Calculated properties

CBr$_3$F (tribromofluoromethane) (space group Pnma, No. 62), at 3 GPa | r²SCAN+D3(BJ) (remark: doubtful) | hole effective mass (harmonic mean over directions) 2.334 m0
ordered Cs$_{0.75}$Na$_{0.25}$Te (space group Immm, No. 71) | r2SCAN | hole effective mass (harmonic mean over directions) 1.033 m0
Sr5N2Se2 (space group C2/m), +1.5% biaxial strain in the (001) plane | PBEsol | hole effective mass (harmonic mean over directions) 1.441 m0 | E$_{strained}$ − E$_{unstrained}$ 3.467 meV per atom | average in-plane normal stress (+ tensile, − compressive) 1.454 GPa
As4 Cs1 K1 Mg4 Na2 (space group I4mm, No. 107) | r2SCAN (remark: doubtful) | hole effective mass (harmonic mean over directions) 0.665 m0
C$_3$H$_3$BrN$_2$O$_3$ (space group P2$_1$/m, No. 11) | LDA (remark: doubtful) | hole effective mass (harmonic mean over directions) 2.932 m0
YTaO$_4$ (yttrium tantalate) (space group P-4m2, No. 115), on the lattice of BiTaO4 | PBEsol | hole effective mass (harmonic mean over directions) 1.671 m0
Rb4KI5 (space group Immm) | PBEsol | hole effective mass (harmonic mean over directions) 1.049 m0 | shear modulus (VRH average) 5.40 GPa | modulus of elasticity (Hill average) 13.95 GPa | VRH Poisson's ratio 0.292 | polycrystalline longitudinal sound velocity 2.278 km/s
MoSe$_2$ (molybdenum diselenide) (space group P-6m2, No. 187), at 4 GPa | PBEsol | hole effective mass (harmonic mean over directions) 0.968 m0; vs observed: MoSe2 (P63/mmc): hole mass 0.6 m_e (monolayer, 80 K, micro-ARPES)